{"compound": "BaSr2CaMg4Co4Ge8", "space_group": "I4/mmm", "method": "PBEsol", "lowest q = 0 optical phonon frequency ν_opt (minus sign if imaginary) [cm-1]": -89.62}
{"compound": "Zr2HfS2Se4", "space_group": "P3m1, #156", "method": "HSE06", "calculated minimum vertical band gap [eV]": 1.729}
{"compound": "Ba7Bi3S2", "space_group": "I4/mmm, #139", "method": "rMS-RPBEl", "density of states within about 0.4 eV of the Fermi energy [states/eV per atom]": 0.468}
{"compound": "CoPd2Cu4", "space_group": "R3m, #160", "system": "fixed CoPd2Ni4 cell", "method": "PBEsol", "density of states within about 0.2 eV of the Fermi energy [states/eV per atom]": 0.628, "spin polarization near the Fermi level [%]": -42.11, "highest spin magnetic moment among all atomic sites [μ_B]": 1.673}
{"compound": "BaGe4O9", "space_group": "P321, #150", "method": "r2SCAN", "volume [Å3/atom]": 13, "lab value": "BaGe4O9 (P3): volume 13.17 Å³/atom (diffraction)"}
{"compound": "GeSnO4", "space_group": "C2", "method": "r2SCAN", "volume [Å3/atom]": 19}
{"compound": "Ba3Sr3Ir3Al2Ga", "space_group": "Cm, #8", "system": "[010] axis strained uniaxially by -0.8%", "method": "HSE06", "volume [Å3/atom]": 35}
{"compound": "C14H14I6Sn", "space_group": "Cc, #9", "method": "HSE06", "volume [Å3/atom]": 19, "lab value": "volume 16.88 Å³/atom (300 K, diffraction)"}
{"compound": "SrLa2SnO6", "space_group": "R-3", "method": "MACE-MPA-0 (machine-learned potential)", "G_VRH [GPa]": 47.73, "polycrystalline Young's modulus (Hill) [GPa]": 119.8, "single-crystal elastic constant C11 [GPa]": 181.9, "single-crystal elastic constant C12 [GPa]": 70.76, "single-crystal elastic constant C13 [GPa]": 27.99, "single-crystal elastic constant C33 [GPa]": 134.1}
{"compound": "BaNdV2O5", "space_group": "P4/mmm, #123", "system": "fixed BaNdMn2O5 cell", "method": "PBEsol", "mean distance to the closest neighbouring atom [angstrom]": 2.113, "mean V-site bond distance (CN = 5) [angstrom]": 1.969}
{"compound": "Nd2FeCoO6", "space_group": "P4/mmm", "system": "at 15 GPa", "method": "PBEsol", "length of lattice vector a [angstrom]": 3.680, "cell parameter along the c axis [angstrom]": 7.294, "density [g/cc]": 8.393, "mean distance to the closest neighbouring atom [angstrom]": 1.975, "shortest Fe–neighbor distance in the first coordination shell [angstrom]": 1.833, "longest Fe–neighbour distance in the first coordination sphere [angstrom]": 1.840}
{"compound": "CoNi3Ge2", "space_group": "P4mm, #99", "system": "fixed PtNi3Ge2 cell", "method": "PBEsol+DMFT", "largest long-lived d-shell local moment in the paramagnetic state [μ_B]": 0.504, "highest instantaneous on-site magnetic moment of the d electrons [μ_B]": 1.489, "mass enhancement m*/m": 1.692}
{"compound": "CrPt4", "space_group": "I4/m, #87", "method": "revTPSS", "remark": "not the ground state; doubtful: it includes the strain energy of another functional's geometry", "formation energy [eV atom⁻¹]": -0.1}
{"compound": "WRu8", "space_group": "I4/mmm, #139", "system": "[001], [110] shear strain component = +1.5%", "method": "HSE12s", "calculated bandgap [eV]": 0.0}
{"compound": "beta-SrSi2", "space_group": "I41/amd", "method": "PBEsol", "formation energy [eV atom⁻¹]": -0.4, "lab value": "formation enthalpy -120.9 kJ/mol (298 K, Knudsen effusion mass spectrometry and weight loss)"}
{"compound": "Zn3SnSi2O8", "space_group": "C2/m, #12", "method": "HSE06", "density [g/cc]": 4.604, "mean distance to the closest neighbouring atom [angstrom]": 1.770, "length of lattice vector a [angstrom]": 12.66, "b lattice parameter [angstrom]": 5.692, "cell parameter along the c axis [angstrom]": 5.010, "conventional unit cell angle β [deg]": 94.35}